Simulation summary

With r²SCAN, we obtain for F3K3O3Te [R3, #146] a static ε_r of 6.5.
Calculations on ordered Zr0.5Ti0.5O2 [C2, #5] (+1.5% biaxial strain in the (001) plane) with r²SCAN (remark: doubtful: two programs disagree under PBEsol) yield a distance from O to its farthest first-shell neighbor of 2.184 Å.
Calculations on Mn5Rh [P-62m] with MACE-MPA-0 (machine-learned potential) yield a C44 of 48.58 GPa, a Voigt-Reuss-Hill Poisson ratio ν_VRH of 0.261, a longitudinal wave velocity of the polycrystalline aggregate of 4.979 km/s, a speed of sound (shear waves, polycrystal) of 2.830 km/s and a Debye temperature (elastic) of 413.6 K.
With GGA-PBEsol, we obtain for Li3N [Pm-3m] (-1.5% uniaxial strain along [001]) an E(ε) − E(0) of 1.454 meV/atom and a uniaxial tensile stress (negative in compression) of -1.805 GPa.
With GGA-PBEsol, we obtain for HfZr2Ag [P4/mmm] a C13 of 96.53 GPa, a C33 of 149.4 GPa, a C44 of 73.86 GPa, a polarization-averaged intraband plasma energy of 3.486 eV, an intraband plasma energy for polarisation parallel to the basal plane of 3.742 eV and a directionally averaged resistivity–mean free path product of 16.33 10⁻¹⁶ Ω m².
Calculations on AlPd4Zn3 [I4/mmm, #139] with GGA-PBEsol yield a ΔH_f of -0.66 eV per atom.
With GGA-PBEsol, we obtain for SrCa3Mg2Se6 [C2] an average high-frequency dielectric constant of 6.110 and a zero-frequency electronic refractive index (directional average) of 2.472.
With PET-MAD-S 1.6 (machine-learned potential), we obtain for Ba2CaLaSb2 [P-4m2, #115] (remark: doubtful: the cell is unstable against strain in DFT) a Voigt–Reuss–Hill shear modulus of 18.81 GPa, an isotropic Young's modulus in the Voigt–Reuss–Hill (VRH) scheme of 47.56 GPa, a C11 of 53.89 GPa, a C12 of 23.94 GPa, a C13 of 19.96 GPa and a C33 of 67.94 GPa.
With SOGGA, we obtain for ZrTi2Ag3Zn3In3 [Cmm2] a D(E) averaged from about 0.4 eV below to about 0.4 eV above E_F of 0.530 states/eV per atom and an energy of mixing ΔE_mix (reference states: TiAgZnIn and ZrAgZnIn, both in space group P4mm) of 3.227 meV/atom.
Calculations on MgCd2Zn3Te6 [P3m1] with r²SCAN yield a cell volume per atom of 31.6 Å³ per atom.
Calculations on AlFeMnW [F-43m, #216] (-1% biaxial strain in the (001) plane) with BEEF-vdW yield a D(E) averaged from about 0.2 eV below to about 0.2 eV above E_F of 0.217 states/eV per atom, an average Fermi velocity of 2.133 10⁵ m/s, an E(ε) − E(0) of 3.872 meV/atom and a mean in-plane normal stress in the tension-positive convention of -4.824 GPa.
With LDA, we obtain for MgSe3Sr2 [P-3m1, #164] a cell volume per atom of 25.5 Å³ per atom.
Calculations on GeLaZr [P4/nmm, #129] with optB86b-vdW yield a D(E) averaged from about 0.2 eV below to about 0.2 eV above E_F of 1.414 states/eV per atom.
With HSE, we obtain for La7Tl [Fm-3m, #225] a D(E) averaged from about 0.2 eV below to about 0.2 eV above E_F of 1.057 states/eV per atom.
With GGA-PBEsol, we obtain for B6ScV2 [P6/mmm, #191] a ΔH_f of -0.84 eV per atom.
With GGA-PBEsol, we obtain for ordered In0.5Al0.5Sb [P3m1, #156] a C33 of 97.75 GPa, a C44 of 19.37 GPa, a Voigt-Reuss-Hill Poisson ratio ν_VRH of 0.284, a Vickers hardness H_V from an empirical formula of 3.647 GPa, a longitudinal wave velocity of the polycrystalline aggregate of 3.992 km/s and a speed of sound (shear waves, polycrystal) of 2.193 km/s.
Calculations on BeBrCl3Cu2 [Cm, #8] with r²SCAN yield a cell volume per atom of 21.0 Å³ per atom.
With HSE, we obtain for B2 LiPd (+2% biaxial strain in the (111) plane) a lowest Γ-point phonon frequency excluding acoustic modes (imaginary reported as negative) of 334.2 cm^-1.
Calculations on Al2Mn7 [P-3m1, #164] with HSE (remark: doubtful) yield a ΔH_f of 0.05 eV per atom.
With HSE, we obtain for CrRbS2 [R3m, #160] a calculated band gap E_g of 2.49 eV.
With r²SCAN, we obtain for SrNa2SiS3Se [P1] (on the lattice of SrAg2SiS3Se) a calculated E_g^dir of 3.068 eV.
Calculations on Ag3Ca6CuMg2 [I4mm, #107] with BEEF-vdW yield a D(E) averaged from about 0.4 eV below to about 0.4 eV above E_F of 0.760 states/eV per atom and an energy of mixing ΔE_mix (reference states: Ca3MgAg2 and Ca3MgCu2, both in space group P4/mmm) of 4.293 meV/atom.
Calculations on N3PZn2 [Cmc21, #36] (+2% uniaxial strain along [100], other dimensions held) with HSE yield a calculated band gap E_g of 4.04 eV. In experiments on unstrained N3PZn2 (Cmc21), the band gap is 4.2 eV (powder, N K-edge X-ray emission and absorption spectroscopy).
Calculations on Bi3CuGe2 [Imm2, #44] with vdW-DF2 yield a calculated band gap E_g of 0.00 eV.